tetragonal ordered Ge0.25Sn0.75O2 in #115; revTPSS (remark: doubtful: it includes the strain energy of another functional's geometry); formation energy: -1.29 eV per atom
rhombohedral ordered Ga1.5Al0.5O3 in #146; DFT-PBE; volume: 9.7 Å³ per atom
cubic BaSrZrPbO6 in #216; DFT-PBE; computed band gap: 2.44 eV
Tl2O in R-3m; r2SCAN+rVV10; lattice constant a: 3.504 Å; lattice constant c: 38.27 Å; density: 10.40 g/cm³; mean distance to the nearest neighbour: 2.524 Å; mean spacing of the layers: 6.378 Å; vs measured: a = 3.516, c = 37.84 Å (diffraction), density = 10.36 g/cm³ (rhombohedral)